DFT results

bilayer ruthenate Ca3Ru2O7
functional: r2SCAN
remark: the magnetic order is undecided
net magnetic moment μ: 0.3 Bohr magnetons per atom

ordered Ta0.5Nb0.5O2 (space group P21), (001)-oriented surface
functional: r2SCAN
surface energy γ: 1.2 J/m^2

Y2TeSe (space group R3m)
functional: r2SCAN
density ρ: 6.00 g/cm³
decomposition energy ΔEd (compound minus competing phases): 15 meV per atom
E_coh: 5.07 eV per atom
total density of states (TDOS) at EF: 0.10 per eV per atom

wurtzite mercury sulfide (space group P63mc)
functional: r2SCAN+rVV10
modulus of rigidity: 13 GPa
tensile modulus: 37 GPa

MgAuGa (space group P-62m)
functional: r2SCAN
net magnetic moment μ: 0.0 Bohr magnetons per atom

Na2CdSiO4 (space group Pc)
functional: G0W0 with spin-orbit coupling
calculated Eg: 5.3 eV

Sr2ZnReO6 (space group I4/m)
functional: r2SCAN
largest local moment: 0.45 μB
magnetisation μ0M: 0.09 T
magnitude of the spin polarization at the Fermi level: 100 %
energy by which FM order is favored over the best competing order: 5 meV per magnetic atom

Ca3Mo2O7 (space group Cc), double counting: fixed, bands: r2scan, kelvin: 600
functional: r2SCAN+DMFT at 600 K with a fixed double counting, paramagnetic
Eg (DMFT, paramagnetic): 0.0 eV
maximum persistent local magnetic moment along one axis in the paramagnetic state (DMFT): 1.27 μB
largest single-axis instantaneous local moment from dynamical mean-field theory: 1.99 μB

NiNb4S8 (space group P63/mmc)
functional: r2SCAN+rVV10
density ρ: 4.99 g/cm³
decomposition energy ΔEd (compound minus competing phases): -9 meV per atom
E_coh: 5.58 eV per atom
total density of states (TDOS) at EF: 0.31 per eV per atom

V2SiO4 (space group Fd-3m)
functional: HSE06
largest local moment: 2.14 μB
magnetisation μ0M: 0.00 T
energy by which FM order is favored over the best competing order: -366 meV per magnetic atom

Nb2CoB2 (space group P4/mbm)
functional: r2SCAN
net magnetic moment μ: 0.4 Bohr magnetons per atom

Ti2NbZn (space group P4/mmm), double counting: fixed, bands: r2scan, kelvin: 600
functional: r2SCAN+DMFT at 600 K with a fixed double counting
percentage of magnetic-ion-derived states at the poorer edge of the DMFT gap Eg, reported as 0 if Eg is zero or set by a wide band: 0.00 %

SiI2Br (space group C2/m)
functional: r2SCAN+rVV10
density ρ: 3.85 g/cm³
decomposition energy ΔEd (compound minus competing phases): 7 meV per atom
E_coh: 2.82 eV per atom

Fe5Al6 (space group I4/mmm)
functional: r2SCAN
largest local moment: 2.23 μB
magnetisation μ0M: 0.00 T
magnitude of the spin polarization at the Fermi level: 0.00 %
energy by which FM order is favored over the best competing order: -62 meV per magnetic atom

calcium iron hydride (space group Fm-3m)
functional: r2SCAN+rVV10
density ρ: 2.81 g/cm³
decomposition energy ΔEd (compound minus competing phases): -158 meV per atom
E_coh: 3.22 eV per atom

CuGaCr4Se8 (space group F-43m), (100)-oriented surface
functional: r2SCAN
surface energy γ: 0.5 J/m^2

SnGe2O6 (space group C2/c)
functional: r2SCAN
net magnetic moment μ: 0.0 Bohr magnetons per atom

CuGeAsTe (space group R3m)
functional: r2SCAN+rVV10
average volume per atom: 24 Å³/atom

O3-NaTiO2, (10-14)-oriented surface
functional: r2SCAN
workfunction: 1.6 eV

KNbS2 (space group P63/mmc)
functional: r2SCAN+rVV10
modulus of rigidity: 52 GPa
tensile modulus: 128 GPa

Fe6Zn (space group R-3m), double counting: fixed, bands: pbesol, kelvin: 600
functional: PBEsol+DMFT at 600 K with a fixed double counting, paramagnetic
Eg (DMFT, paramagnetic): 0.0 eV
maximum persistent local magnetic moment along one axis in the paramagnetic state (DMFT): 2.10 μB
largest single-axis instantaneous local moment from dynamical mean-field theory: 2.50 μB

HgPt3O6 (space group Cmmm)
functional: AFQMC on cohesion (with the RPA's size correction)
AFQMC atomization energy per atom: 4.04 eV per atom
correlation fraction of the cohesive energy (E_coh^corr/E_coh): 68 %

sodium thioarsenate (space group I-43m), (100)-oriented surface
functional: r2SCAN
ionisation energy: 6.3 eV

MnNi6As (space group P4/mmm)
functional: r2SCAN
average volume per atom: 11 Å³/atom

wolframite-type scandium tantalate
functional: HSE06
calculated minimum direct band gap: 5.83 eV

ordered GeSe0.5S0.5 (space group P21/m)
functional: HSE06
calculated minimum direct band gap: 1.57 eV
experiment: GeSe0.5S0.5 (alloy, Pnma): smallest direct gap = 1.38 eV (polarised absorption and photoreflectance)

LiBa2GaS4 (space group P21/m)
functional: r2SCAN+rVV10
enthalpy of formation: -1.9 eV per atom

PtVO4 (space group I41md)
functional: r2SCAN+U+rVV10
enthalpy of formation: -1.6 eV per atom

perovskite gadolinium orthogallate
functional: HSE06
calculated Eg: 5.7 eV

ilmenite-type NiMnO3 (space group R-3), transition: Curie
functional: HSE06 fit to orders, Monte Carlo
Curie point from an HSE06 fit to magnetic orderings: 234 K
experiment: Curie temperature = 164 °C, or 437 K (ilmenite)

Ca4ZnO5 (space group C2/m)
functional: G0W0 from r2SCAN
lowest direct r2SCAN+G0W0 bandgap: 5.66 eV
energy difference between the lowest direct and fundamental quasiparticle gaps (G₀W₀, r²SCAN starting point): 0.11 eV

Hg2PI (space group Pnma)
functional: G0W0 with spin-orbit coupling
calculated Eg: 2.3 eV